Simulation summary

We ran HSE06+D3(BJ) on C₁₀H₆O₆ (C2/c, #15) (at 1.5 GPa) and found that its theoretical smallest direct gap is 3.345 eV and its hole mass (harmonic mean over directions) is 2.543 m_e.

We ran B1WC on RuAgF₆ (P-31c, #163) (at 5 GPa) and found that its net moment is 0.38 μB per atom.

We ran GGA-PBEsol on BaCrS₂ (P4/nmm, #129) (spins parallel) and found that its volume is 23.0 Å³ per atom.

We ran PET-MAD-S 1.6 (machine-learned potential) on Li₃BiSe₄ (I4/mmm, #139) (remark: without LO-TO splitting) and found that its top optical phonon is 219 cm⁻¹.

We ran r²SCAN on Mn₂IrO₄ (Imma, #74) (Imma order with 46% unlike pairs) (remark: not the ground state) and found that its energy of formation is -1.37 eV per atom.

We ran vdW-DF3-opt2 on Ca2SnO4 (I4/mmm) (at 16 GPa) and found that its bulk modulus is 196 GPa. In the lab, Ca2SnO4 (orthorhombic Pb2PtO4-type, Pbam) shows a bulk modulus of 125 GPa (300 K, high-pressure synchrotron powder XRD).

When Sr₄AsBr₅ (C2/m, #12) is calculated with GGA-PBEsol, the volume is 35.4 Å³ per atom.

When ScFeGe (I4/mmm, #139) (spins ferromagnetic) is calculated with LDA (remark: doubtful: it includes the strain energy of another functional's geometry), the energy of formation is -0.67 eV per atom.